Calculated properties

| crystal | symmetry | case | observed | theory | remark | result |
|---|---|---|---|---|---|---|
| 1T-Nb2CS2 | P-3m1 | - | - | vdW-DF-cx | - | magnetization M 0.00 μB per atom |
| Bi2 Na4 Sr1 | I4_1/amd, No. 141 | - | - | G0W0 with spin-orbit coupling | - | calculated band-gap energy 0.77 eV |
| La4 O7 S3 Si2 | I4_1/amd, No. 141 | - | volume = 16.44 Å³/atom (diffraction) | DFT (r2SCAN) | - | volume per atom 16.7 Å³/atom |
| Al2 In1 Sb3 | P3m1, No. 156 | - | - | hybrid DFT (HSE06) | - | calculated band-gap energy 1.43 eV |
| IrV(BO3)2 | R-3 | - | - | r2SCAN+U | - | largest site-resolved magnetic moment 1.59 μB; magnetization 0.00 T; ferromagnetic stabilization energy relative to the lowest competing magnetic order -2 meV per magnetic atom |
| Cu2 Hg1 Se4 Sn1 | P-42m, No. 111 | - | - | r2SCAN+rVV10 | - | heat of formation -0.31 eV atom⁻¹ |
| sulvanite-type Cu3VTe4 | - | temperature: 300, mass of: V, mass: 180.9 | - | Boltzmann equation in r2SCAN, with V's mass set to 180.9 | - | orientation-averaged phonon thermal conductivity at 300 K from the Boltzmann transport equation using r²SCAN and a modified mass for one element 5.82 W/m-K; largest eigenvalue of κ_lat (r2SCAN, phonon BTE, T = 300 K, one element's mass altered) 5.82 W/m-K; r2SCAN BTE phonon thermal conductivity κph in the direction of poorest heat conduction at 300 K, with one element assigned a different mass 5.82 W/m-K; lattice thermal conductivity anisotropy κ_max/κ_min at 300 K with one element's mass changed (BTE, r2SCAN) 1.00; isotopically pure average lattice thermal conductivity at 300 K (r2SCAN, BTE, one element's mass changed) 5.89 W/m-K; mean phonon Γ/ω at 300 K (r2SCAN BTE, atomic mass of one species altered) 1.09 % |
| Cr1 Li1 O6 Te2(0001) slab | P3, No. 143 | - | - | DFT (r2SCAN) | - | surface energy per unit area 0.45 J/m² |
| Al1 O4 V1 | P2/c, No. 13 | - | - | DFT (r2SCAN) | - | D_calc 4.32 g/cm3; energy above the lowest-energy combination of other phases 63 meV atom⁻¹; energy of cohesion 6.07 eV atom⁻¹ |
| Ba1 Cu1 Pr1 S3 | Cmcm, No. 63 | - | - | r2SCAN+rVV10, harmonic | - | min. optical phonon freq. at Γ (DFT-r2SCAN, neg. if imag.) 56 cm-1; largest vibrational wavenumber at the Brillouin-zone centre (r2SCAN, LO shift omitted) 324 cm-1; lowest cell-doubling phonon frequency (r2SCAN, negative if imaginary) -23 cm-1; r2SCAN most negative phonon frequency (0 if no imaginary modes) -23 cm-1; highest lattice vibrational frequency from the r2SCAN meta-GGA 325 cm-1 |
| Ba2 Ni1 O6 Te1 | Fm-3m, No. 225 | - | - | hybrid DFT (HSE06) | with a line 80% as strong at 359 cm⁻¹ | frequency ω of the mode with the highest IR intensity at the HSE06 level 619 cm-1 |
| Lu3HfN4 | Cmmm | - | - | DFT (r2SCAN) | - | magnetization M 0.00 μB per atom |
| Hf5 Mo3 O1 | P4/mmm, No. 123 | - | - | DFT-PBEsol | - | volume per atom 16.9 Å³/atom |
| O4 Pt1 Ti1 | Cmmm, No. 65 | - | - | DFT (r2SCAN) | - | heat of formation -1.96 eV atom⁻¹ |
| Sb2 Zn1 | P2_1/c, No. 14 | temperature: 600, bands: hse06, carriers: electrons, doping: 19 | - | r2SCAN's bands fitted to HSE06's (with spin-orbit coupling) | - | E_CBM − E_VBM of the bands used (HSE06+SOC) 0.80 eV |
| As2S3 | Pnma | temperature: 600, bands: hse06, doping: 21 | - | Boltzmann transport with scattering in proportion to the density of states (r2SCAN's bands fitted to HSE06's, with spin-orbit coupling) | - | thermoelectric power for 10²¹ electrons/cm³ at 600 K assuming a relaxation time inversely proportional to the density of states -26 μV K⁻¹; S (p-type, 10²¹ cm⁻³, 600 K, 1/τ ∝ DOS) 163 μV K⁻¹ |
| MgV2S4 | Pnnm | - | - | hybrid DFT (HSE06) | - | calculated band-gap energy 1.40 eV |
| double perovskite Sr2FeMoO6 | I4/m, No. 87 | - | - | DFT (r2SCAN) | - | reflectance difference between polarizations at 633 nm 1 points; imaginary part of the interband dielectric function averaged over 800–2500 nm 0.3; average 700–1350 nm optical absorption per particle volume for a small spherical nanoparticle in water 17.7 μm² per μm³; average 400–700 nm optical absorption per particle volume for a small spherical nanoparticle in water 2.0 μm² per μm³ |
| ordered Ga0.5Al0.5BO3 | R-3, No. 148 | - | - | DD-r2SCANH with spin-orbit coupling | - | calculated band-gap energy 8.94 eV |
| C4 Cd3 Ti7 | R-3m, No. 166 | - | - | DFT (r2SCAN) | - | modulus of elasticity in shear 58 GPa; Young's modulus 153 GPa |
| Mg1 Ni1 O6 Pr2 | P2_1/c, No. 14 | - | - | DFT (r2SCAN) | - | heat of formation -2.76 eV atom⁻¹ |
| Be15 Cr1 O16 | P-4m2, No. 115 | - | - | r2SCAN+U, with PBEsol+U's ε∞ | - | static dielectric constant κ 7.4 |
| F4 Na2 Ni1 | Pbam, No. 55 | - | - | DFT (r2SCAN) | the magnetic order is undecided | magnetization M 0.00 μB per atom |
| O4 Sb1 V1 | I4_1/amd, No. 141 | - | - | hybrid DFT (HSE06) | - | calculated Eg^dir 2.33 eV; calculated band gap with SOC 2.30 eV |